Simulation summary

DFT (PBE) run on tetragonal barium dioxide, (001) slab, film 6.9 angstroms in thickness (remark: doubtful: it includes the strain energy of another functional's geometry) finished: surface energy σ = 0.20 J/m2
DFT (PBEsol) run on ordered GaSe0.625S0.375, 2D slab finished: average nearest-neighbor distance ⟨dNN⟩ = 2.394 Å, thickness excluding van der Waals radii = 4.880 Å, length of lattice vector a = 7.378 Å, unit-cell edge length b = 12.77 Å, average distance from S to its 3 nearest neighbors = 2.361 Å, average distance from Se to its 3 nearest neighbors = 2.460 Å
DFT (PBE) run on LiCd intermetallic (P-6m2), Cd-site Mg, 1 in every 18 substituted finished: length of lattice vector a = 3.100 Å, unit cell dimension c = 4.792 Å, average distance from the dopant site to its 12 nearest neighbors = 3.064 Å, relative change in volume per atom = -0.147 %
DFT (PBEsol) run on WMoSi4 (P21/m) finished: average volume per atom = 13.4 Å^3/atom
GFN1-xTB (tight binding) run on ordered Ge0.25Si0.75 (P3m1), neutral vacancy on the Si sublattice (site 4 of 9), periodic cell with 48 atoms finished: calculated HOMO-LUMO energy gap ΔEHL = 0.000 eV
DFT (PBE) run on C54 titanium disilicide (Fddd) finished: length of lattice vector a = 4.803 Å, unit-cell edge length b = 8.255 Å, unit cell dimension c = 8.573 Å, crystal density = 4.066 g/cc, average nearest-neighbor distance ⟨dNN⟩ = 2.543 Å, minimum interatomic distance = 2.535 Å; vs observed: a = 4.8, b = 8.27, c = 8.55 Å (quoted from Rosenkranz and Frommeyer, on the paper's own axes), density 4.13 g/cm³ (orthorhombic, X-ray density)
DFT (PBEsol) run on AlBNSb (R3m), (11-20) slab, film 10.2 angstroms in thickness finished: average DOS within approximately ±0.2 eV of the Fermi level = 0.135 states/eV per atom
DFT-LDA run on Li2PdIn intermetallic (F-43m) finished: average DOS within approximately ±0.2 eV of the Fermi level = 0.360 states/eV per atom, Fermi velocity averaged over the Fermi surface = 9.023 10⁵ m/s
r2SCAN meta-GGA run on CsPbI2Br perovskite (P4/mmm) finished: crystal density = 4.681 g/cc, average nearest-neighbor distance ⟨dNN⟩ = 3.324 Å, average distance from Br to its 2 nearest neighbors = 2.961 Å, average distance from I to its 2 nearest neighbors = 3.177 Å
DFT (PBEsol) run on Cd3S2Se (Imm2), (100) slab, film 8.4 angstroms in thickness finished: surface energy σ = 0.39 J/m2
PW91 run on MnWO4 (P2/c), (001) surface, 5.0 Å film finished: maximum site-projected spin moment = 4.243 μ_B
PET-OMAD-S (machine-learned potential) run on AgZr2 intermetallic (I4/mmm) finished: average volume per atom = 20.5 Å^3/atom; vs observed: volume 21.08 Å³/atom (diffraction)